Computed values

GGA-PBE predicts that Cu3TeS3Cl (R3m) (-1.6% biaxial strain in the (10-10) plane) has a lattice constant c of 10.17 Å, a density of 4.611 g/cm³, a mean distance to the nearest neighbour of 2.319 Å, a shortest distance from Cl to its first shell of neighbours of 2.458 Å, a longest distance from Cl to its first shell of neighbours of 2.471 Å and a strain normal to the (10-10) plane of 1.421 %. Experiment gives unstrained Cu3TeS3Cl (R3m) a = 7.35, c = 10.387 Å (diffraction).